First-principles data

ordered In1.5Ga0.5O3 (Ia-3, cubic) / derived from G₀W₀@HSE06 / Eg(G0W0) − Eg(HSE06) 0.80 eV
H6 Ni1 Sr1 (R-3m, rhombohedral) / r2SCAN / volume 9.7 Å³/atom
Ge1 Mn1 Rh1 (Ima2, orthorhombic) / r2SCAN / modulus of rigidity (G) 64 GPa / Young's modulus 168 GPa
As2 Ge1 Te4 (R-3m, rhombohedral) / r2SCAN+rVV10 / volume 28.0 Å³/atom
Au1 Ni1 Sn1 (P63/mmc, hexagonal) / r2SCAN+rVV10 / theoretical band gap 0.00 eV
Ni2 Y4 Zn3 (Cmmm, orthorhombic) / r2SCAN / volume 20.8 Å³/atom
Ti2Ni (Fd-3m), temperature: 300 / Boltzmann equation in PET-OMat, on a structure that the potential relaxed and DFT didn't (remark: without scattering by electrons or spins; metallic, and in good metals electrons carry most of the heat; the lattice part leaves out scattering by electrons, so may be too high) / κph,b (300 K, MLIP + BTE) 2.01 W/mK / κph ∥ c (300 K, BTE, ML potential) 2.01 W/mK
Ag1 Cd1 Ga1 Te3 (Cc, monoclinic) / r2SCAN+rVV10 / ΔEf -0.35 eV per atom
C2Cl4F2 (P21/c) / rev-vdW-DF2 / volume 19.8 Å³/atom
Bi1 O6 Ru2 (P-31m, trigonal) / r2SCAN / magnetic moment per atom 0.00 Bohr magnetons per atom
Mn2FeTaO6 (R3) / r2SCAN+U / maximum local magnetic moment 4.15 Bohr magnetons / net magnetization 0.51 T / energy by which FM order is favored over the best competing order -114 meV per magnetic atom
Na2Cu2Si4O11·2H2O (P-1, triclinic) / r2SCAN+rVV10 / volume 10.7 Å³/atom; vs expt.: volume = 10.85 Å³/atom (293 K, diffraction)
Ge5 Mn12 (R32, rhombohedral) / r2SCAN / ρ 6.78 g/cm3 / formation energy ΔEcp relative to the most competing phases 27 meV atom⁻¹ / cohesive energy Ec 3.56 eV per atom / D(EF) 0.62 per eV per atom
MgZn2S3 (Cmc21) / HSE06 / theoretical band gap 3.88 eV
Ba1 Cu2 Te2 (Pnma, orthorhombic) / HSE06+D3 / theoretical band gap 1.15 eV
Ca2 Ni1 Si1 (R3m, rhombohedral) / r2SCAN+DMFT at 600 K with a fixed double counting / magnetic-ion character at the poorer band edge in DMFT, set to 0 if gapless or if a wide band determines the gap 0.00 %